{"compound": "CuAu-ordered InGaP₂", "system": "+2% biaxial strain parallel to (001)", "method": "rSCAN", "volume [Å³/atom]": 23.3}
{"compound": "Cl1 Na1", "method": "DFT-PBE", "volume [Å³/atom]": 23.2, "measured": "volume = 22.43 Å³/atom (diffraction)"}